CsRbK$_2$Cl$_4$ (#10) / PBEsol / volume per atom 34.1 Å3/atom
Sb4O4SeS (Pm) / r2SCAN+D3(BJ) / volume per atom 22.1 Å3/atom
In2Te2BrI (Cm) / PET-OMat-S+D3(BJ) (machine-learned potential) (remark: without LO-TO splitting) / highest optical phonon frequency at Γ 220 cm^-1
AuAgIn$_4$ (#123) / r²SCAN / bulk elastic modulus 61 GPa
Sc$_3$NiAl$_3$Si$_2$ (#189) / optB88-vdW / near-Fermi-level density of states (DOS, window half-width ≈ 0.2 eV) 0.468 states/eV per atom
Mg$_2$ZnCdTe$_4$ (#6), (001) in-plane biaxial strain of -1.2% / SevenNet-l3i5 (machine-learned potential) / volume per atom 33.4 Å3/atom
Na2InI3 (Immm) / r²SCAN (remark: doubtful) / electron effective mass m* 0.45 mₑ
Cd$_2$MgS$_2$Te (#156) / PBEsol / theoretical density 4.506 g/cm^3 / mean NN distance 2.560 Å / lattice constant a 4.237 Å / cell parameter along the c axis 10.45 Å / avg. NN distance at the Mg site (4 neighbors) 2.590 Å
Sn$_2$GeSi (#115), under an applied pressure of 4 GPa / PBEsol / volume per atom 26.1 Å3/atom
LiCd$_2$GaO$_4$ (#121), lattice parameters set to LiZn$_2$GaO$_4$ values / PBEsol / lowest optical-branch frequency at the BZ center (negative for an imaginary mode) 92.44 cm^-1
Cu4Si (I4/m), +1.5% uniaxial strain along [001] / PBEsol / computed VBM–CBM gap 0.00 eV
TaVSi2P2 (P4mm) / BEEF-vdW / near-Fermi-level density of states (DOS, window half-width ≈ 0.4 eV) 0.257 states/eV per atom
NiInBi (#186) / PET-OMat-S (machine-learned potential) / E$_{form}$ 0.05 eV atom⁻¹
Zr$_4$Te$_3$Se (#5) / r²SCAN (remark: without LO-TO splitting) / highest optical phonon frequency at Γ 229 cm^-1
Ba$_3$As$_5$PN$_8$O$_6$ (#1) / r²SCAN / E$_{form}$ -1.10 eV atom⁻¹
W$_4$S$_5$Se$_3$ (#156), under an applied pressure of 1.5 GPa / CHGNet 0.3.0+D3(BJ) (machine-learned potential) / volume per atom 18.0 Å3/atom
BaAuSn (#187) / r²SCAN / near-Fermi-level density of states (DOS, window half-width ≈ 0.2 eV) 0.621 states/eV per atom / average electron speed at the Fermi level 4.695 10⁵ m/s / direction-averaged Drude plasma frequency 3.775 eV / Drude plasma frequency for light polarized in the basal plane 3.689 eV / ω$_p$ ∥ c 3.940 eV / mean ρ$_0$ × λ over crystal directions 20.23 10⁻¹⁶ Ω m²
Ba2MgCu (R3m) / PBEsol / lowest optical-branch frequency at the BZ center (negative for an imaginary mode) 46.30 cm^-1
Al$_5$P$_4$As (#82), under an applied pressure of 0.5 GPa / r²SCAN (remark: without LO-TO splitting) / highest optical phonon frequency at Γ 440 cm^-1
Sr2Ag2HfSe5 (C2/m) / PBEsol / avg. NN distance at the Ag site (4 neighbors) 2.677 Å
BaCaPd (#11) / PET-OMat-S (machine-learned potential) / E$_{form}$ -0.48 eV atom⁻¹
BaMgZnAl (#216), under an applied pressure of 1.5 GPa / LDA / near-Fermi-level density of states (DOS, window half-width ≈ 0.2 eV) 0.474 states/eV per atom / average electron speed at the Fermi level 6.670 10⁵ m/s
NaLa$_2$TaS$_2$O$_4$ (#1) / PBEsol / mean high-frequency relative permittivity 5.330 / n$_∞$ (orientational average) 2.309
Al3BN3P (P3m1), on the lattice of Ga3BN3P / PBEsol (remark: without LO-TO splitting) / highest optical phonon frequency at Γ 858 cm^-1
titanium aluminide (#227) / r²SCAN / lowest optical-branch frequency at the BZ center (negative for an imaginary mode) 199.5 cm^-1
Sn$_3$Ge$_4$ (#166) / PET-OMAD-S (machine-learned potential) / bulk elastic modulus 51 GPa
BaCa$_2$SeO$_6$ (#148) / HSE06 / volume per atom 14.1 Å3/atom
IrNi4 (I4/m) / PBEsol / volume per atom 11.1 Å3/atom
sodium metazirconate (#65) / HSE06 / E$_{form}$ -2.61 eV atom⁻¹ [expt.: Na2ZrO3 (C2/c): formation enthalpy = -1686 kJ/mol (powder, 298.15 K, hydrofluoric-acid solution calorimetry)]
CrZrCN (#160) / PET-OMat-S (machine-learned potential) (remark: not the ground state) / G$_{Hill}$ 134.2 GPa / Young's modulus (Voigt–Reuss–Hill average) 337.4 GPa / second-order elastic constant C$_{11}$ 425.9 GPa / second-order elastic constant C$_{12}$ 150.2 GPa / second-order elastic constant C$_{13}$ 142.4 GPa / second-order elastic constant C$_{33}$ 367.9 GPa
CsRbGeBr$_3$Cl (#107) / HSE06 (remark: doubtful: the cell and its end members may not have kept one structure) / ΔE$_{mix}$ vs. I4mm CsRbGeBr$_4$ and I4mm CsRbGeCl$_4$ 12.53 meV/atom
CdAl$_4$P$_4$S (#160) / HSE06 / volume per atom 21.3 Å3/atom